DFT results

Ni2In-type SnMn2 by PBEsol => magnetization M 1.9 Bohr magnetons per atom; vs experiment: saturation moment per atom = 0.9 μB
K2NaNi2O4 (space group C2/c) by r2SCAN => magnetization M 0.1 Bohr magnetons per atom
LiFePO4 (lithium iron(II) phosphate) (space group I-4), spins alternating (001) planes by PBE => magnetization M 0.0 Bohr magnetons per atom; vs experiment: LiFePO4 (orthorhombic olivine, Pnma): saturation moment per atom = 0.6286 μB (single crystal, in a saturating field, 5 K, pulsed-field magnetization)
MnGeS2 (space group C2/m) by TPSS => magnetization M 0.0 Bohr magnetons per atom
Ti2Co21B6 (space group Fm-3m) by PBE => magnetization M 0.7 Bohr magnetons per atom
PtCoMn (space group I4mm), +0.5% biaxial strain in the (100) plane by PBEsol => magnetization M 0.0 Bohr magnetons per atom
CrAgNaO3 (space group Fddd) by PBE+U => magnetization M 0.0 Bohr magnetons per atom
Sr2WCrO6 (space group Fmmm) by PBE+U => magnetization M 0.0 Bohr magnetons per atom
Mn2Na2PAs (space group P4mm), spins alternating (110) planes by AM05 => magnetization M 0.0 Bohr magnetons per atom
Cr2Zn2SiO7 (space group P-421m) by PBE+U => magnetization M 0.0 Bohr magnetons per atom
OsZnSr2O6 (space group Fm-3m) by PBEsol => magnetization M 0.2 Bohr magnetons per atom
ZrCu (space group Pm-3m), -0.8% uniaxial strain along [110] by PBEsol (remark: doubtful) => magnetization M 0.1 Bohr magnetons per atom
CoRh4Fe5 (space group P4/m) by PBE => magnetization M 2.1 Bohr magnetons per atom
RuZrSr2O6 (space group I4/m), at 4.5 GPa by r2SCAN => magnetization M 0.2 Bohr magnetons per atom
Cu3Ni4Co3 (space group P3m1) by AM05 => magnetization M 0.7 Bohr magnetons per atom
2H-barium cobaltate, +1% biaxial strain in the (0001) plane by PBEsol => magnetization M 0.2 Bohr magnetons per atom